eta-AuSn4 (space group Ccce) was studied in DFT (PBEsol), where its average volume per atom equals 24.8 Å³ per atom. Experiment gives AuSn4 (Aea2) a volume of 24.84 Å³/atom (diffraction).
Within r2SCAN meta-GGA, As substituting for O (next to 1 Cu) in a sheet of Sn3CuO4 (6.25% As) is found to have a DOS near E_F (about ±0.4 eV) of 0.228 states/eV per atom.
Within PET-OMat-S (machine-learned potential), the (10-11) surface plane of Ag2Cu2In (space group R-3m) (film 7.5 angstroms in thickness) is found to have a surface energy per unit area of 0.52 J m-2.
Within MACE-MPA-0 (machine-learned potential), a neutral lithium vacancy defect (site 2 of 2) in BiBr6Li2Na (space group R3) (supercell size: 40 atoms, reference: pure elements) is found to have a defect formation enthalpy ΔH_f of 2.76 eV.
Within DFT (PBEsol), Pd3AuP8 (space group R-3) is found to have a DOS near E_F (about ±0.4 eV) of 0.356 states/eV per atom, a polycrystalline shear modulus in the Voigt-Reuss-Hill approximation of 72.39 GPa, a polycrystalline Young's modulus (Hill) of 187.3 GPa, a C11 of 239.3 GPa, a C12 of 96.54 GPa and a C13 of 116.1 GPa.
Within r2SCAN meta-GGA, a neutral magnesium vacancy defect (site 5 of 7) in GaMg14Sn (space group Amm2) (32 atoms per supercell) is found to have an average outward relaxation of the first-neighbor shell around the defect of -0.040 Å and a largest host-atom relaxation distance of 0.100 Å.
Within TM, IrO2 (space group P42/mnm) is found to have a DOS near E_F (about ±0.4 eV) of 0.477 states/eV per atom.
Within BLYP, platinum substituting for nickel in CuLi2NiO4 (space group P2/m) (1/4 substitution) is found to have a DOS near E_F (about ±0.4 eV) of 0.196 states/eV per atom.